Calculated properties

Ga3AlAs4 [P-4m2] was studied in PET-OMAD-S (machine-learned potential) (remark: without LO-TO splitting), where its highest-frequency Γ mode without LO–TO splitting equals 368 cm^-1.
Within r2SCAN meta-GGA, KO6ScTi2 [P4/mmm] (remark: without LO-TO splitting) is found to have a highest-frequency Γ mode without LO–TO splitting of 851 cm^-1.
Hg2MgTe3 [Imm2] was studied in PET-OMat-S (machine-learned potential) (remark: without LO-TO splitting), where its highest-frequency Γ mode without LO–TO splitting equals 234 cm^-1.
AlN3ScY [C2/m] was studied in PET-OMAD-S (machine-learned potential) (remark: without LO-TO splitting), where its highest-frequency Γ mode without LO–TO splitting equals 760 cm^-1.
Within MACE-MPA-0+D3(BJ) (machine-learned potential), AuInSe2 [P-4m2] (remark: without LO-TO splitting) is found to have a highest-frequency Γ mode without LO–TO splitting of 185 cm^-1.
CaPbF4 [P4/nmm] was studied in SevenNet-0+D3(BJ) (machine-learned potential) (remark: without LO-TO splitting), where its highest-frequency Γ mode without LO–TO splitting equals 436 cm^-1.
HfN4Nb2Ta [P4/mmm] was studied in SevenNet-0 (machine-learned potential) (remark: without LO-TO splitting), where its highest-frequency Γ mode without LO–TO splitting equals 650 cm^-1.
Within SevenNet-l3i5 (machine-learned potential), Ag4AuPdSn2 [Pm] (remark: without LO-TO splitting) is found to have a highest-frequency Γ mode without LO–TO splitting of 138 cm^-1.
A sheet of GaHO2 was studied in PET-OMAD-S (machine-learned potential) (remark: without LO-TO splitting), where its highest-frequency Γ mode without LO–TO splitting equals 1339 cm^-1.
SnSi5 [I-4m2] was studied in DFT-LDA (remark: without LO-TO splitting), where its highest-frequency Γ mode without LO–TO splitting equals 487 cm^-1.
antiperovskite Ca3OSn [Pm-3m] (+6.75% shear deformation between [001] and [110]) was studied in SevenNet-l3i5 (machine-learned potential) (remark: without LO-TO splitting), where its highest-frequency Γ mode without LO–TO splitting equals 286 cm^-1.
Within GFN1-xTB (tight binding), 2H-WSe2 [P63/mmc] (+1.6% uniaxial strain along [1-100]) (remark: without LO-TO splitting) is found to have a highest-frequency Γ mode without LO–TO splitting of 308 cm^-1. Measurements on unstrained WSe2 (P63/mmc) find a highest zone-centre phonon of 310 cm⁻¹ (resonant Raman scattering).
Within PET-OMAD-S+D3(BJ) (machine-learned potential), a 2D sheet of ordered Mg0.5Cd0.5Cl2 (uniaxially strained in-plane by +4%, normal to a shortest lattice vector) (remark: without LO-TO splitting) is found to have a highest-frequency Γ mode without LO–TO splitting of 326 cm^-1.
Within PBE+D3(BJ), Zn2SbI [P3m1] (on the lattice of Zn2AsI) (remark: without LO-TO splitting) is found to have a highest-frequency Γ mode without LO–TO splitting of 274 cm^-1.
Within CHGNet 0.3.0 (machine-learned potential), CrMg2O8W [Amm2] (remark: without LO-TO splitting) is found to have a highest-frequency Γ mode without LO–TO splitting of 880 cm^-1.
CdMnTe2 [P3m1] was studied in GGA-PBEsol (remark: not the ground state; without LO-TO splitting), where its highest-frequency Γ mode without LO–TO splitting equals 185 cm^-1.
Within GGA-PBEsol, Ru3Ta [Pm-3m] (uniaxial strain ∥ [110]: +1.5%) (remark: without LO-TO splitting) is found to have a highest-frequency Γ mode without LO–TO splitting of 209 cm^-1.
Within GGA-PBEsol, a 2D sheet of ordered W0.5Mo0.5SSe (remark: without LO-TO splitting) is found to have a highest-frequency Γ mode without LO–TO splitting of 411 cm^-1.
beta-AlLi [Fd-3m] (-1% (111) biaxial strain) was studied in GGA-PBEsol (remark: without LO-TO splitting), where its highest-frequency Γ mode without LO–TO splitting equals 384 cm^-1.
AlO3Sc [R-3c] was studied in GGA-PBEsol (remark: without LO-TO splitting), where its highest-frequency Γ mode without LO–TO splitting equals 753 cm^-1.
Within GFN1-xTB (tight binding), SiGe [P63/mmc] (remark: without LO-TO splitting) is found to have a highest-frequency Γ mode without LO–TO splitting of 390 cm^-1. Experimentally, Si0.5Ge0.5 (diamond-type random alloy, Fd-3m) has a highest zone-centre phonon of 490 cm⁻¹ (film, 300 K, Raman scattering).
Within PET-OMAD-S (machine-learned potential), Ga4I7 [R-3m] (remark: without LO-TO splitting) is found to have a highest-frequency Γ mode without LO–TO splitting of 227 cm^-1.
Br4K2Pt [P4/mmm] was studied in PET-OMat-S (machine-learned potential) (remark: without LO-TO splitting), where its highest-frequency Γ mode without LO–TO splitting equals 221 cm^-1. In experiments on it, the highest zone-centre phonon is 232 cm⁻¹ (powder, far-infrared transmission).
ordered Cd0.5Zn0.5Te [P3m1] (uniaxial strain ∥ [11-20]: -3%) was studied in bond-order (force field) (remark: without LO-TO splitting), where its highest-frequency Γ mode without LO–TO splitting equals 229 cm^-1.
Within SevenNet-0 (machine-learned potential), CdPbSSe [R3m] (remark: without LO-TO splitting) is found to have a highest-frequency Γ mode without LO–TO splitting of 207 cm^-1.
ordered Sc0.5In0.5N [P4/mmm] (+1.12% shear deformation between [100] and [001]) was studied in GGA-PBEsol (remark: without LO-TO splitting), where its highest-frequency Γ mode without LO–TO splitting equals 507 cm^-1.
AgAl2Cu [P-3m1] was studied in GGA-PBEsol (remark: without LO-TO splitting), where its highest-frequency Γ mode without LO–TO splitting equals 276 cm^-1.
Within GGA-PBEsol, ordered Ta0.25Nb0.75N [Pmm2] ((001) plane strained biaxially by +4.5%, remaining dimensions unchanged) (remark: without LO-TO splitting) is found to have a highest-frequency Γ mode without LO–TO splitting of 539 cm^-1.
anatase O2Ti [I4_1/amd] was studied in PET-OMat-S+D3(BJ) (machine-learned potential) (remark: without LO-TO splitting), where its highest-frequency Γ mode without LO–TO splitting equals 620 cm^-1. In the lab, O2Ti (I41/amd) shows a highest zone-centre phonon of 639 cm⁻¹ (anatase, powder, Raman).
Within rigid-ion Morse (force field), ordered Ba0.5Sr0.5ZrO3 [R3m] (remark: doubtful; without LO-TO splitting) is found to have a highest-frequency Γ mode without LO–TO splitting of 958 cm^-1.
Ti12Pb2TlSn [P-6m2] was studied in GGA-PBEsol (remark: without LO-TO splitting), where its highest-frequency Γ mode without LO–TO splitting equals 265 cm^-1.
RhNi2 [P-3m1] was studied in GGA-PBE (remark: without LO-TO splitting), where its highest-frequency Γ mode without LO–TO splitting equals 265 cm^-1.